Computed values

1. Zn2Hg2Se3Te (Pm), -2.4% uniaxial strain along [100]: DFT-r2SCAN atomic volume 27.2 Å³/atom
2. cubic barium stannate: DFT-PBEsol atomic volume 14.7 Å³/atom [experimental value: volume 13.87 Å³/atom (diffraction)]
3. InZrCN (P4/mmm): AM05 atomic volume 12.8 Å³/atom
4. titanium diselenide (TiSe2) (P4_2/nmc), pressure: 2 GPa: GFN1-xTB (tight binding) (remark: doubtful) atomic volume 19.1 Å³/atom [experimental value: TiSe2 (P-3m1) at ambient pressure: volume 21.60 Å³/atom (diffraction)]
5. KRbAu2O4 (Amm2), biaxially strained by -3% in the (001) plane: PBE+D3 (remark: doubtful: it relaxed to a cell whose proportions differ from the given one's by over 8%) atomic volume 19.2 Å³/atom
6. SrTi2SnS6 (P4/mmm): DFT-PBEsol atomic volume 20.7 Å³/atom
7. Zn2PbGeO6 (R3): PET-OMAD-S (machine-learned potential) atomic volume 11.0 Å³/atom
8. wurtzite copper(I) chloride: r2SCAN+D3(BJ) atomic volume 18.8 Å³/atom [experimental value: volume 21.25 Å³/atom (diffraction)]